| compound | space group | case | lab value | theory | remark | result |
|---|---|---|---|---|---|---|
| monoclinic K4ZnHgCl8 | #6 | - | - | r²SCAN | - | density 2.805 g/cm³; mean distance to the nearest neighbour 2.602 Å; lattice constant a 7.157 Å; lattice constant b 7.116 Å; lattice constant c 8.646 Å; β of the conventional cell 108.3 ° |
| Pd5GaAs | P4/mmm | - | - | GGA-PBEsol | - | density of states within about 0.2 eV of the Fermi level 0.124 states/eV per atom |
| SrCoGa | Pbcm | - | - | GGA-PBE | - | formation energy -0.10 eV per atom |
| anatase TiO2 | - | biaxially strained by -1.2% in the (001) plane | - | PET-OMAD-S (machine-learned potential) | - | energy relative to the unstrained cell 2.867 meV/atom; mean in-plane stress, positive in tension -3.356 GPa |
| trigonal W2S3Te | #156 | - | - | rVV10 | - | volume 20.3 Å³ per atom |
| orthorhombic CoCuGe2 | #31 | - | - | GGA-PBE | - | density of states within about 0.2 eV of the Fermi level 0.462 states/eV per atom |
| trigonal Zn3SeTe2 | #156 | - | - | GGA-PBEsol | - | formation energy -0.47 eV per atom |
| rhombohedral Hf3Ti2CN4 | #160 | - | - | PET-OMat-S (machine-learned potential) | - | volume 11.1 Å³ per atom |
| orthorhombic CdTe5 | #53 | -0.5% uniaxial strain parallel to [010] | - | PBEsol+D3(BJ) | - | density of states within about 0.4 eV of the Fermi level 0.510 states/eV per atom |
| Si2GeO6 | C222 | +2% biaxial strain in the (001) plane | - | GGA-PBE | doubtful | hole mass (harmonic mean over directions) 2.870 m_e |
| hexagonal WS2 | #194 | biaxially strained by +3.6% in the (0001) plane | - | GGA-PBE | - | electron effective mass 0.41 electron masses |
| hexagonal Pd3Ni3GeSi2 | #174 | biaxially strained by +1.6% in the (0001) plane | - | PET-OMat-S (machine-learned potential) | - | volume 13.2 Å³ per atom |
| LaCeCu2Sn2 | P-6m2 | - | - | r²SCAN | doubtful | density of states within about 0.4 eV of the Fermi level 0.811 states/eV per atom; spin polarisation near the Fermi level 57.30 % |
| InGa2Al3P6 | Pm | +1.5% biaxial strain in the (010) plane, other dimensions held | - | GGA-PBE | doubtful | electron effective mass 0.42 electron masses |
| tetragonal ZrTiSe4 | #115 | - | - | GGA-PBE | doubtful: the gap is so narrow that the bands may be crossed or inverted | calculated smallest direct gap 0.093 eV |
| tetragonal Mn3Cu3HgAl5 | #99 | - | - | MACE-MPA-0 (machine-learned potential) | - | lowest optical phonon at the zone centre (negative if imaginary) 43.58 cm⁻¹ |
| tetragonal TlAl2CAs | #99 | (001)-plane biaxial strain: +3%, cell clamped out of plane | - | revTPSS | - | calculated band gap 0.18 eV |
| rhombohedral BiAlO3 | - | biaxially strained by -1% in the (0001) plane | - | RPBE | - | electron effective mass 0.40 electron masses |
| orthorhombic TaTi3Si3Ge | #25 | - | - | GGA-PBEsol | - | longest distance from Si to its first shell of neighbours 2.957 Å |
| tetragonal HfZrAs3Se | #99 | - | - | GGA-PBE | doubtful: it includes the strain energy of another functional's geometry | formation energy -0.87 eV per atom |
| trigonal MgZn2O3 | #156 | (0001)-plane biaxial strain: +1.5%, cell clamped out of plane | - | PET-OMat-S (machine-learned potential) | - | energy relative to the unstrained cell 4.908 meV/atom; mean in-plane stress, positive in tension 4.132 GPa |
| trigonal MoWSSe3 | #156 | +3% uniaxial strain parallel to [0001] | - | GFN1-xTB (tight binding) | doubtful: it relaxed to a cell whose proportions differ from the given one's by over 8% | hole mass (harmonic mean over directions) 1.116 m_e; energy relative to the unstrained cell 3.631 meV/atom; uniaxial stress, positive in tension 1.895 GPa |
| Sc3CoC4 | Immm | +1% biaxial strain in the (001) plane | unstrained Sc3CoC4 (Immm): volume 11.11 Å³/atom (293 K, diffraction) | PET-MAD-S 1.6 (machine-learned potential) | - | volume 11.2 Å³ per atom |
| VO2 | - | 2D sheet | - | PBE+U | - | density of states within about 0.2 eV of the Fermi level 0.098 states/eV per atom; spin polarisation near the Fermi level 100 %; largest spin moment on one atom 1.093 μB |
| monoclinic SnGe2O6 | #5 | biaxially strained by -1% in the (010) plane | - | GGA-PBEsol | doubtful | mean distance to the nearest neighbour 1.788 Å; shortest distance from O to its first shell of neighbours 1.760 Å |
| Pt3Ni | Pm-3m | on the lattice of Fe3Ni | - | r²SCAN | - | calculated band gap 0.00 eV |
| B5AlSb6 | Cm | - | - | GGA-PBE | - | volume 20.5 Å³ per atom |
| Na2ZnMnF7 | Imma | - | - | PBE+U | - | volume 13.4 Å³ per atom |
| SiGeO4 | P1 | - | - | PBE0@PBE | - | calculated smallest direct gap 7.180 eV |
| GeSi2 | Cm | +1% uniaxial strain along [100] | - | HSE06@PBE | - | calculated band gap 0.92 eV |
| NbP | P-6m2 | -0.75% biaxial strain in the (0001) plane | - | GGA-PBE | - | volume 16.0 Å³ per atom |
| trigonal InScN2 | #156 | -2% uniaxial strain parallel to [1-100] | - | GW (G0W0 from LDA) | - | calculated smallest direct gap 2.252 eV |